| Formula | Space group | System | Theory | Remark | Result | experimental value |
|---|---|---|---|---|---|---|
| BaMg3 | No. 47 | - | MS-PBEl | - | volume 31.7 Å³ per atom | - |
| B2 MnPd | - | +5.4% shear deformation between [110] and [001] | MACE-MPA-0 (machine-learned potential) | not the ground state | strain energy Es 12.39 meV/atom; stress in shear 4.846 GPa | - |
| WVS3Te | No. 156 | - | rVV10 | without LO-TO splitting | highest phonon wavenumber at q = 0 (without LO–TO splitting) 399 cm^-1 | - |
| ordered ZnSnS1.5Se0.5 | No. 8 | - | r2SCAN meta-GGA | doubtful: it relaxed to a cell whose proportions differ from the given one's by over 8% | polycrystalline transverse sound velocity 1.515 km s⁻¹; Debye temperature derived from elastic moduli 166.2 K | - |
| MnFeIrSn | Pmmm | - | MACE-MPA-0 (machine-learned potential) | without LO-TO splitting | highest phonon wavenumber at q = 0 (without LO–TO splitting) 224 cm^-1 | - |
| Mg3ZnGa2Al3 | No. 189 | - | HSE06 hybrid DFT | - | K0 63 GPa | - |
| TaO | P4/nmm | - | DFT (PBEsol) | - | crystallographic density Dx 14.50 g/cm^3; mean nearest-neighbour distance 2.183 angstrom; lattice parameter along the a axis 2.845 angstrom; unit cell dimension c 5.571 angstrom; Ta-site bond length averaged over the 6 nearest neighbours 2.325 angstrom | - |
| ordered In0.4Al0.4Ga0.2P0.8As0.2 | No. 44 | - | DFT-LDA | - | volume 22.2 Å³ per atom | - |
| ZrAgAl | No. 187 | - | RPA@r2SCAN | - | formation energy per atom -0.30 eV atom⁻¹ | - |
| LaCuO3 | R-3c | +2.4% uniaxial strain along [11-20] | HSE06 hybrid DFT | doubtful: it relaxed to a cell whose proportions differ from the given one's by over 8% | volume 11.8 Å³ per atom | unstrained LaCuO3 (R-3c): volume 11.54 Å³/atom (diffraction) |
| BaPdSn2 | No. 166 | - | DFT (PBEsol) | - | K0 56 GPa | - |
| BaMgGe | P4/nmm | - | DFT-LDA | - | N(E) within ~0.4 eV of EF 0.191 states/eV per atom | - |
| HfAs | No. 160 | - | DFT (PBEsol) | - | volume 19.3 Å³ per atom | - |
| In5P3Sb2 | Imm2 | - | PET-OMAD-S (machine-learned potential) | - | Debye temperature derived from elastic moduli 232.0 K | - |
| CdS | No. 160 | (0001) in-plane biaxial strain of +2.25% | HSE06 hybrid DFT | - | lowest ω_opt(Γ) (< 0 if imaginary) 32.62 cm^-1 | - |
| TaW3 | No. 123 | - | HISS | - | volume 16.2 Å³ per atom | - |
| MnP | No. 63 | - | HSE06 hybrid DFT | - | lowest ω_opt(Γ) (< 0 if imaginary) -218.2 cm^-1 | - |
| Co2SbAsS2 | No. 4 | +3% uniaxial strain parallel to [001] | MS1 | - | volume 15.8 Å³ per atom | - |
| Au2SiS3 | No. 9 | - | r2SCAN+rVV10 | - | volume 20.9 Å³ per atom | - |
| ordered ZnS0.25Se0.5Te0.25 | No. 123 | - | HISS | - | calculated electronic band gap 0.00 eV | - |
| Pt7Pd | No. 225 | - | GFN1-xTB (tight binding) | - | stiffness matrix element C11 193.3 GPa; stiffness matrix element C12 179.9 GPa; stiffness matrix element C44 -8.60 GPa | - |
| WAlSeS3 | No. 38 | - | DFT (PBEsol) | - | calculated electronic band gap 0.00 eV | - |
| ZrSi2 | No. 139 | - | mBEEF | - | volume 16.1 Å³ per atom | ZrSi2 (Cmcm): volume 16.79 Å³/atom (diffraction) |
| K2SCl4 | I4/mmm | - | r2SCAN meta-GGA | doubtful | harmonic average of the effective mass of holes over crystal directions 7.258 m0 | - |
| ordered Zn0.5Hg0.5S | No. 31 | (001) in-plane biaxial strain of +0.75% | r2SCAN meta-GGA | - | strain energy Es 0.828 meV/atom; average in-plane stress (σxx + σyy)/2 (tensile > 0) 0.793 GPa | - |
| MgZrPdAg | No. 216 | - | DFT (PBEsol) | - | stiffness matrix element C44 46.07 GPa; Voigt-Reuss-Hill Poisson ratio ν_VRH 0.368; vL (polycrystal) 4.616 km s⁻¹; polycrystalline transverse sound velocity 2.109 km s⁻¹; Debye temperature derived from elastic moduli 271.4 K | - |
| LaNiCuZn | R3m | - | DFT-LDA | - | volume 17.5 Å³ per atom | - |
| ordered In0.4Ga0.6As0.2P0.8 | No. 160 | - | r2SCAN meta-GGA | - | electron effective mass 0.09 m0 | - |
| Cs3KAuCl3 | No. 123 | - | DFT (PBEsol) | - | average high-frequency dielectric constant 2.860; isotropically averaged refractive index n(λ → ∞) 1.691 | - |
| Sb4O7 | P-1 | - | HSE06 hybrid DFT | without LO-TO splitting | highest phonon wavenumber at q = 0 (without LO–TO splitting) 803 cm^-1 | - |
| TiZrCrMo3 | No. 160 | - | r2SCAN meta-GGA | without LO-TO splitting | highest phonon wavenumber at q = 0 (without LO–TO splitting) 347 cm^-1 | - |
| CsPSO2 | No. 71 | - | MACE-MPA-0+D3(BJ) (machine-learned potential) | - | volume 24.1 Å³ per atom | CsPSO2 (P21/c): volume 23.69 Å³/atom (diffraction) |